Computed values

Task: estimate the GFN1-xTB (tight binding) result for Si7Ge3Sn4 [Imm2].
Answer: volume 25.2 Å³/atom

Q: What does LDA give for AlGaMgS4 [R3m]?
A: The volume is 19.5 Å³/atom.

Task: estimate the PBE result for elpasolite Rb2NaCrF6.
Answer: volume 15.7 Å³/atom
In experiments on it, the volume is 14.91 Å³/atom (diffraction).

Q: What does PBEsol give for SnSi4CGe4 [R3m]?
A: The volume is 20.2 Å³/atom.

Task: estimate the LDA result for cubic BaZrO3 [Pm-3m] (+1.2% uniaxial strain along [111]).
Answer: volume 14.4 Å³/atom
In the lab, unstrained BaZrO3 (Pm-3m) shows a volume of 14.73 Å³/atom (diffraction).

Task: estimate the PBE+U result for Eu5Sn2P6 [Pbam].
Answer: volume 26.5 Å³/atom

Task: estimate the PET-OMat-S (machine-learned potential) result for AgCuSn2 [P-3m1].
Answer: volume 21.8 Å³/atom

Q: What does PBE give for Zn2SSe [P-4m2] (+1% biaxial strain in the (001) plane)?
A: The volume is 22.0 Å³/atom.

Task: estimate the PBE+U result for RbK3VO4 [P-1].
Answer: volume 20.0 Å³/atom

Task: estimate the PET-OMAD-S (machine-learned potential) result for MgCd2S2Se [P3m1].
Answer: volume 25.1 Å³/atom

Task: estimate the PET-OMat-S (machine-learned potential) result for Al2AsSb [R3m].
Answer: volume 26.8 Å³/atom

Q: What does r2SCAN give for ZrGeSiO6 [P2]?
A: The volume is 18.2 Å³/atom.